{"compound": "F₄MnTl₂", "space_group": "I4/mmm", "method": "N12", "min. optical phonon freq. at Γ (imag. as negative) [1/cm]": 25.69}
{"compound": "ZrMo2O8", "space_group": "P-3m1", "system": "at 1.5 GPa", "method": "r2SCAN+rVV10", "electron effective mass [m0]": 0.86}
{"compound": "H₄Si", "space_group": "I-43m", "method": "rev-vdW-DF2", "median of the energy distribution of optical transitions [eV]": 8.025}
{"compound": "Al₃As₃Ga₄Sb₄", "space_group": "R3m", "method": "HSE", "calculated lowest direct bandgap [eV]": 0.232}
{"compound": "wurtzite InP", "space_group": "P6₃mc", "system": "-0.8% (10-10) biaxial strain", "method": "HSE", "c-axis lattice parameter [Å]": 6.777, "volumetric mass density [g/cm^3]": 4.766, "⟨dNN⟩ [Å]": 2.543, "minimum distance from P to its nearest neighbors [Å]": 2.543, "longest center-to-vertex distance in the P coordination polyhedron [Å]": 2.549, "strain perpendicular to the (10-10) plane [%]": 0.571, "experimental value": "InP (P63mc): a = 4.142, c = 6.801 Å (nanostructure, X-ray diffraction); unstrained InP (F-43m): density 4.79 g/cm³ (300 K)"}
{"compound": "CdPb₄Se₅", "space_group": "I4/mmm", "method": "TM", "hole eff. mass (directional harmonic avg.) [m0]": 0.242, "median of the energy distribution of optical transitions [eV]": 2.714}
{"compound": "PbFe4As10O22", "space_group": "P-1", "system": "+1% biaxial strain in the (001) plane", "method": "r2SCAN+rVV10", "remark": "not the ground state", "min. optical phonon freq. at Γ (imag. as negative) [1/cm]": 37.18}
{"compound": "Ag₂Al₃", "space_group": "I4/mmm", "method": "HSE", "calculated energy band gap [eV]": 0.00}
{"compound": "MnSe", "space_group": "P6₃/mmc", "system": "90° magnetic spiral", "method": "HISS", "maximum local spin moment [Bohr magnetons]": 4.392}
{"compound": "ordered CdGe₀.₅Si₀.₅N₂", "space_group": "I-42m", "system": "using the Zn₂GeSiN₄ cell parameters", "method": "HSE", "calculated energy band gap [eV]": 2.71}
{"compound": "AuBrCuI", "space_group": "P3m1", "method": "PET-OMat-S (machine-learned potential)", "remark": "without LO-TO splitting", "highest Γ-point phonon frequency [1/cm]": 169}
{"compound": "ordered ZrBr₂.₅Cl₀.₅", "space_group": "Amm2", "method": "optB86b-vdW", "remark": "doubtful: it includes the strain energy of another functional's geometry", "ΔEf [eV per atom]": -1.74}